{"formula": "NaCdSb", "sg": "Pnma", "case": "(010) surface, 9.4 Å film", "xc": "DFT-PBEsol", "calculated Eg [eV]": 0.3}
{"formula": "Sc2Ge2Te5", "sg": "P-3m1", "xc": "hybrid DFT (HSE06)", "calculated widest band gap in the vicinity of the Fermi level [eV]": 1.026, "calculated highest occupied to lowest unoccupied eigenvalue gap [eV]": 1.026}
{"formula": "PtPd3Ni2Si3", "sg": "Amm2, #38", "case": "(010) facet, 15.8 Å slab", "xc": "DFT-PBEsol", "γ_surf [J m⁻²]": 2.1}
{"formula": "TiSnTe4", "sg": "P3m1", "case": "In substituting for Sn, 1 in 4", "xc": "r²SCAN+rVV10", "DOS within ~0.4 eV of EF [states/eV per atom]": 0.500}
{"formula": "PtPdGeSi", "sg": "Pmn21, #31", "case": "Pt_Ge (q = 0), 32-atom simulation cell", "xc": "DFT-PBE", "DOS within ~0.4 eV of EF [states/eV per atom]": 0.259}
{"formula": "ordered PdGe0.5Si0.5", "sg": "Pmc21, #26", "case": "(010) facet, 18.8 Å slab", "xc": "optB86b-vdW", "DOS within ~0.2 eV of EF [states/eV per atom]": 0.376}
{"formula": "LiCaSb", "sg": "P4/nmm, #129", "case": "V_Li (q = 0), 24-atom supercell, +1% in-plane biaxial strain, (001)-oriented in the ordered crystal's frame, pure-element reservoirs", "xc": "DFT-PBEsol", "formation enthalpy [eV]": 1.6}
{"formula": "In2AlAs2Sb", "sg": "P3m1", "case": "Ge substituting for Sb, 1 in 4", "xc": "DFT-PBEsol", "length of lattice vector a [Å]": 4.256, "cell parameter along the c axis [Å]": 10.63, "average of the 4 shortest interatomic distances from the doping site [Å]": 2.594, "relative change in volume per atom [%]": -2.095}
{"formula": "Pb2SeTe", "sg": "P4mm", "case": "(110) surface, 12.7 Å film", "xc": "DFT (r2SCAN)", "ionisation energy [eV]": 4.7}
{"formula": "Co3ZnSi5", "sg": "P3m1, #156", "case": "(11-20) facet, 3.8 Å slab", "xc": "DFT-PBE", "DOS within ~0.2 eV of EF [states/eV per atom]": 0.703}
{"formula": "rock-salt LiBr", "sg": "Fm-3m", "case": "(001) surface, 8.1 Å film", "xc": "DFT-PBEsol", "ionisation energy [eV]": 6.6}
{"formula": "MoZn7", "sg": "Fm-3m, #225", "case": "Al_Zn (next to 12 Zn), 1 out of 28", "xc": "DFT-PBEsol", "DOS within ~0.4 eV of EF [states/eV per atom]": 0.275}
{"formula": "Sc3InGa2N6", "sg": "Cm, #8", "case": "V_Ga (q = 0) (site 2 of 2), relative to the pure elements, supercell of 24 atoms", "xc": "MACE-MPA-0 (machine-learned potential)", "formation enthalpy [eV]": 3.6}
{"formula": "3R-MoSe2", "sg": "R3m", "case": "sheet, 5 layers", "xc": "WC", "calculated minimum direct energy gap [eV]": 1.265, "experimental value": "bulk MoSe2 (P63/mmc): smallest direct gap = 1.42 eV (bulk)"}
{"formula": "AlIn3NSb3", "sg": "R3m, #160", "case": "Al_Sb (q = 0), (0001) biaxial strain ε = +1.2% (indexed on the ordered crystal's axes), 32 atoms per cell", "xc": "r²SCAN+D3(BJ)-ATM", "calculated highest occupied to lowest unoccupied eigenvalue gap [eV]": 0.000}
{"formula": "lead(II) fluoride", "sg": "Fm-3m, #225", "xc": "DFT (LDA)", "average volume per atom [A^3/atom]": 16, "experimental value": "volume = 17.38 Å³/atom (diffraction)"}
{"formula": "Pb3Sn2Se5", "sg": "C2/m, #12", "xc": "DFT-PBEsol", "average volume per atom [A^3/atom]": 28}
{"formula": "WSSe", "sg": "P-3m1, #164", "case": "free-standing 2D crystal, 5-layer", "xc": "DFT (r2SCAN)", "remark": "doubtful", "ionisation energy [eV]": 4.6}
{"formula": "MgIn", "sg": "Cmmm, #65", "case": "Li_Mg, biaxially strained by -2% in the (110) plane ({100} in cubic notation), substituted fraction 1/16", "xc": "DFT-PBE", "DOS within ~0.4 eV of EF [states/eV per atom]": 0.407}
{"formula": "lanthanum dicarbide", "case": "slab cut parallel to the (001) plane, thickness ≈ 13 Å", "xc": "DFT-PBE", "DOS within ~0.2 eV of EF [states/eV per atom]": 0.332}
{"formula": "GeSi2N4", "sg": "Cc", "case": "Se substituting for N (site 2 of 4), 1 in 16", "xc": "MACE-MPA-0 (machine-learned potential)", "substitutional energy [eV]": 3.5}
{"formula": "MoSi2C3", "sg": "P3m1, #156", "xc": "DFT-PBEsol", "DOS within ~0.4 eV of EF [states/eV per atom]": 0.335}
{"formula": "InGaPAs", "sg": "P3m1, #156", "case": "In_Ga (q = 0) (next to 1 As and 3 P), relative to the pure elements, supercell of 32 atoms", "xc": "r²SCAN+rVV10", "remark": "doubtful: it includes the strain energy of another functional's geometry", "formation enthalpy [eV]": 0.0}
{"formula": "Cu", "sg": "Fm-3m", "case": "(111) surface, 4.1 Å film", "xc": "EAM (force field)", "γ_surf [J m⁻²]": 1.2, "experimental value": "Cu (Fm-3m): mean surface energy = 1.65 J/m² (solid-vapour)"}
{"formula": "lithium orthothiophosphate", "sg": "I-42m, #121", "case": "(100) facet, 5.5 Å slab", "xc": "PBEsol0", "conduction band minimum below the vacuum level [eV]": 2.3}
{"formula": "In2Ga2AlP5", "sg": "Imm2, #44", "xc": "TPSS", "harmonic mean of the directional hole effective masses [m_0]": 0.232}
{"formula": "InAlS3", "sg": "Cm, #8", "case": "free-standing 2D crystal, 3-layer", "xc": "PBE+D3(BJ)", "remark": "doubtful", "conduction band minimum below the vacuum level [eV]": 5.5}
{"formula": "LaGaSb2", "sg": "C2221, #20", "xc": "DFT-PBEsol", "length of lattice vector a [Å]": 4.329, "unit-cell parameter b [Å]": 22.70, "cell parameter along the c axis [Å]": 4.364, "D_calc [g/cm3]": 7.001, "avg. NN distance rNN [Å]": 2.909, "closest atom–atom distance [Å]": 2.552}
{"formula": "Hf2ZrTiN4Br4", "sg": "Fmm2", "case": "sheet, 1 layer", "xc": "PBE+D3(BJ)", "enthalpy of formation [eV atom⁻¹]": -1.7}
{"formula": "ZrGaH3", "sg": "Cmcm, #63", "xc": "SevenNet-0 (machine-learned potential)", "enthalpy of formation [eV atom⁻¹]": -0.2}
{"formula": "cadmium telluride", "case": "Cd_Te (q = 0), 32-atom host supercell, Cd-rich regime", "xc": "DFT-PBE", "remark": "doubtful: it includes the strain energy of another functional's geometry", "formation enthalpy [eV]": 2.4}
{"formula": "Fe3Pt", "case": "slab cut parallel to the (111) plane, ≈11 Å thick, Fe → Ru substitution at the outermost Fe sites", "xc": "revPBE", "DOS within ~0.2 eV of EF [states/eV per atom]": 1.319, "DOS spin polarization near EF [%]": 5.87, "maximum local spin moment [Bohr magnetons]": 2.684}